Calculations on a neutral zirconium monovacancy (V_Zr) in Zr2TiAu (P4/mmm, #123) (32-site supercell) with DFT-r2SCAN yield an average outward displacement of the defect's nearest neighbors of 0.017 angstrom and a maximum host-atom displacement Δr_max of 0.192 angstrom.
Calculations on the (100) face of TaCoNi (I4mm, #107) (7.8-Å-thick slab) with DFT (LDA) yield a magnetization M of 0.09 Bohr magnetons per atom.
Calculations on the (10-10) face of Ca2LaGa6 (P6/mmm, #191) (19.1-Å-thick slab) with HSEsol (remark: doubtful: it includes the strain energy of another functional's geometry) yield a γ_surf of 1.33 J m⁻².
With DFT-r2SCAN, we obtain for the (010) face of Sr2PdGe2 (C2/m, #12) (8.8-Å-thick slab) a mean NN distance of 2.709 angstrom, a film thickness (nucleus to nucleus) of 6.947 angstrom and a minimum interatomic distance of 2.320 angstrom.
Calculations on a neutral tellurium monovacancy (V_Te) (next to 4 Cd and 2 Mg) in MgCdTe2 (C2/m, #12) (48-atom supercell, referenced to the pure elements) with DFT-PBEsol yield a ΔEf of 0.94 eV.
Calculations on the (100) surface of Pu2Ni2Sn (P4/mbm) (3.5 Å film) with HISS (remark: not the ground state) yield a DOS within ~0.2 eV of EF of 0.494 states/eV per atom, a spin polarization near the Fermi level of 43.83 % and a maximum local spin moment of 4.735 μB.
Calculations on Ge substituting for Pb (6-fold site) in Pd3Pb2Se2 (R-3m) (1 in 8) with DFT-HSE06 (remark: doubtful: it includes the strain energy of another functional's geometry) yield a substitutional energy of 0.96 eV.
Calculations on W3SeS5 (Cm, #8) with r2SCAN+D3(BJ) yield a calculated bandgap energy of 1.10 eV.
Calculations on TaNb4W5 (P4/mmm) with DFT-r2SCAN yield a lattice parameter along the a axis of 3.227 angstrom and a cell parameter along the c axis of 16.13 angstrom.
Calculations on MgAl2Se4 (R-3m, #166) with DFT (LDA) yield an electron effective mass m* of 0.16 m_e.
With DFT-r2SCAN, we obtain for a neutral silver monovacancy (V_Ag) (next to 8 Ag, 2 Mg and 4 Y) in MgY2Ag5 (I4/mmm, #139) (32-site supercell) a DOS within ~0.4 eV of EF of 0.510 states/eV per atom.
Calculations on the (010) face of GaAl4P4As (Imm2, #44) (9.7-Å-thick slab) with DFT-HSE06 yield an ionisation energy of 5.79 eV.
Calculations on substitutional palladium on the nickel site (Pd_Ni) (site 2 of 3) in CoNi5 (Cmmm, #65) (1 in every 30 substituted) with DFT-PBEsol yield a DOS within ~0.4 eV of EF of 1.338 states/eV per atom, a spin polarization near the Fermi level of -69.32 %, a total spin magnetic moment of the cell of 29.68 μB and a maximum local spin moment of 1.790 μB.
With DFT-r2SCAN, we obtain for Mg6ZnAl (Cmmm, #65) an average volume per atom of 20.1 A^3/atom.
With vdW-DF3-opt2, we obtain for the (11-20) face of InGa4Bi (P6/mmm, #191) (11.8-Å-thick slab) (remark: doubtful: it includes the strain energy of another functional's geometry) a γ_surf of 0.53 J m⁻².
Calculations on Ca4GeTe3Se2 (P1, #1) with DFT-HSE06 yield a mixing energy relative to Ca4GeSe5 and Ca4GeTe5 in the I4 structure of 21.19 meV/atom.
With SevenNet-0 (machine-learned potential), we obtain for Mo3N2 (R-3m) a heat of formation of -0.38 eV per atom.
Calculations on Pt substituting for Ni (site 1 of 3) in Ni7Sn (P-6m2) (1 in 21) with DFT-PBEsol yield a DOS within ~0.4 eV of EF of 1.438 states/eV per atom, a spin polarization near the Fermi level of -32.66 %, a total spin magnetic moment of the cell of 6.404 μB and a maximum local spin moment of 0.578 μB.
With DFT-HSE06, we obtain for In3GaAl4Sb7As (Pm, #6) a mixing energy relative to In3GaAl4Sb8 and In3GaAl4As8 in the Pm structure of 5.253 meV/atom.
Calculations on the (10-10) face of Ti3Ni3GeSi2 (P-62m, #189) (10.5-Å-thick slab) with DFT-r2SCAN yield an E_vac − EF of 3.60 eV.
With DFT-PBEsol, we obtain for the (0001) face of Ti2W3 (R-3m, #166) (4.6-Å-thick slab) a γ_surf of 2.66 J m⁻².
Calculations on a nanosheet of Ga3TeSeS with DFT (LDA) (remark: doubtful) yield an electron affinity (EA) of 4.19 eV.
Calculations on the (110) face of Ca3Mg2Al (P4/mmm, #123) (5.4-Å-thick slab) with DFT-HSE06 yield an E_vac − EF of 2.99 eV.
With BEEF-vdW, we obtain for the (110) face of Sc2RuNi (P4/mmm, #123) (6.7-Å-thick slab) (remark: doubtful: it includes the strain energy of another functional's geometry) a γ_surf of 1.82 J m⁻².
Calculations on a neutral silicon antisite on the carbon site (Si_C) (next to 3 Si and 1 Ti) in TiSi4C5 (I-4, #82) (40-site supercell) with DFT-HSE06 yield a calculated largest gap near EF of 1.766 eV and a calculated electronic gap between occupied and empty levels of 1.766 eV.
Calculations on Cu2HgGeSSe3 (Cm, #8) with HSE12s yield a calculated Eg^dir of 0.811 eV and a hole effective mass (harmonic mean over directions) of 0.248 m_e.
With DFT-HSE06, we obtain for the (101) face of Mg3PtPd2 (P4/mmm, #123) (11.5-Å-thick slab) a calculated bandgap energy of 0.00 eV.
With DFT-HSE06, we obtain for the (11-20) face of MgCuAs (P3m1, #156) (4.1-Å-thick slab) an ionisation energy of 5.06 eV.
Calculations on the (100) face of Pt3Pd7 (C2/m, #12) (13.7-Å-thick slab) with DFT-PBEsol yield a DOS within ~0.2 eV of EF of 1.967 states/eV per atom.
Calculations on the (11-20) face of KMnVF6 (P312, #149) (8.2-Å-thick slab) with HISS yield an electron affinity (EA) of 3.01 eV.
With HISS, we obtain for ZrFe4SiGe (Cmmm, #65) (remark: doubtful) an average volume per atom of 14.4 A^3/atom.
Measurements on LaCoGe3 (I4mm) find a volume of 18.67 Å³/atom (diffraction). Calculations on LaCoGe3 (I4mm, #107) with DFT-r2SCAN yield an average volume per atom of 18.6 A^3/atom.